{"compound": "GaP", "space_group": "P6_3mc, no. 186", "system": "lattice fixed to that of InP", "method": "PBE", "remark": "doubtful", "elastic constant C44 [GPa]": 29.68, "Poisson's ratio (Hill average)": -0.044, "longitudinal speed of sound in a polycrystal [km/s]": 4.416, "transverse speed of sound in a polycrystal [km/s]": 3.187, "elastic Debye temperature [K]": 344.1, "lab value": "unstrained GaP (F-43m): longitudinal speed of sound 6.32 km/s (298 K), transverse speed of sound 3.75 km/s; unstrained GaP (zincblende, F-43m): Poisson's ratio 0.307, Debye temperature 456 K"}
{"compound": "S6SnSrTi2", "space_group": "P4/mmm, no. 123", "system": "at 6 GPa", "method": "PBE", "theoretical band gap [eV]": 0.00}
{"compound": "wurtzite TeZn", "space_group": "P6_3mc, no. 186", "method": "PBE0@PBE", "theoretical band gap [eV]": 2.92, "lab value": "TeZn (P63mc): band gap 2.3 eV (nanostructure, micro-photoluminescence of single nanowires at room temperature)"}
{"compound": "HfO4Ti", "space_group": "C2/m, no. 12", "system": "(001) plane strained biaxially by +1.2%", "method": "PBE", "theoretical band gap [eV]": 2.75, "lab value": "HfO4Ti (orthorhombic, Pbcn): optical gap 3.42 eV (nanostructure, nanocrystalline sputtered film, allowed indirect transition, optical transmission)"}
{"compound": "GaN4Y3", "space_group": "Cmmm, no. 65", "method": "PBEsol", "shear modulus (Hill average) [GPa]": 90.90, "Young's modulus (Hill average) [GPa]": 230.1, "Poisson's ratio (Hill average)": 0.266, "longitudinal speed of sound in a polycrystal [km/s]": 6.824, "transverse speed of sound in a polycrystal [km/s]": 3.856}
{"compound": "ReSTe", "space_group": "P-6m2, no. 187", "method": "TPSS", "remark": "doubtful: it includes the strain energy of another functional's geometry", "formation energy [eV/atom]": 0.04}
{"compound": "Ga5AlP4As2", "space_group": "Cm", "method": "PET-OMat-S+D3(BJ) (machine-learned potential)", "elastic Debye temperature [K]": 393.5}
{"compound": "rock salt OZn", "method": "PBE", "bulk modulus [GPa]": 166, "lab value": "bulk modulus 202.5 GPa (powder, 300 K, high-pressure X-ray diffraction)"}
{"compound": "Cu2Nb", "space_group": "P6_422, no. 181", "system": "at 4.5 GPa", "method": "PBE", "change in volume [%]": -2.380}
{"compound": "Li2BiSbS4", "space_group": "Pmma", "method": "PET-OMAD-S (machine-learned potential)", "volume [Å³/atom]": 20.2}
{"compound": "Li2MgNb2O7", "space_group": "I4/mmm", "method": "SevenNet-l3i5 (machine-learned potential)", "formation energy [eV/atom]": -2.32}
{"compound": "AsNbO4", "space_group": "Cmmm", "system": "on the lattice of SbNbO4", "method": "PBE", "mean electron effective mass [m_e]": 0.42}
{"compound": "WSnSe4", "system": "sheet", "method": "LDA", "density of states within about 0.2 eV of the Fermi level [states/eV per atom]": 0.461}
{"compound": "Pt5SbSi", "space_group": "P4/mmm, no. 123", "method": "MACE-MPA-0 (machine-learned potential)", "volume [Å³/atom]": 16.4}
{"compound": "Ti3PtSi4", "space_group": "P21/m", "method": "PET-MAD-S 1.6 (machine-learned potential)", "formation energy [eV/atom]": -0.63}
{"compound": "Ga2PAs", "space_group": "Cm", "method": "GFN1-xTB (tight binding)", "volume [Å³/atom]": 23.2}